Calculated properties

FePtNi2 (space group Pmmm), +1.2% biaxial strain in the (001) plane | AM05 | magnetic moment: 1.09 μB per atom
CoNiCu (space group Imm2) | PBE | magnetic moment: 0.75 μB per atom
L10 NiFe (space group P4/mmm), -3% biaxial strain in the (001) plane | r2SCAN | magnetic moment: 1.70 μB per atom [observed: unstrained Fe0.5Ni0.5 (alloy, Fm-3m): saturation moment per atom = 1.65 μB (magnetisation)]
AlBiFe₂O₆ (space group R3) | r2SCAN | magnetic moment: 0.00 μB per atom
KLaV₂O₆ (space group P4/mmm) | PBE | magnetic moment: 0.18 μB per atom
FeAgSi₂ (space group Pmn2₁), at 6 GPa | PBEsol | magnetic moment: 0.25 μB per atom
FeCoNi (space group P3m1), -3% uniaxial strain along [0001] | PBE | magnetic moment: 1.56 μB per atom [observed: unstrained Fe0.3333Co0.3333Ni0.3333 (alloy, Fm-3m): saturation moment per atom = 1.7 μB (5 K, SQUID magnetometry)]
Cs2TlMnF6 (space group Fm-3m) | revPBE | magnetic moment: 0.40 μB per atom
Ba₂TiVS₆ (space group P-3m1), -2% biaxial strain in the (0001) plane | PBEsol | magnetic moment: 0.03 μB per atom
LiCaNiF6 (space group P-31c) | PBE+U | magnetic moment: 0.33 μB per atom
LaRu₂BiO₆ (space group R32) | HSE06 | magnetic moment: 0.20 μB per atom
DyOCl (space group Cmme) | PBE | magnetic moment: 0.00 μB per atom [observed: DyOCl (tetragonal PbFCl-type, P4/nmm): saturation moment per atom = 3.067 μB (single crystal, in a saturating field, along a, 2 K, magnetometry)]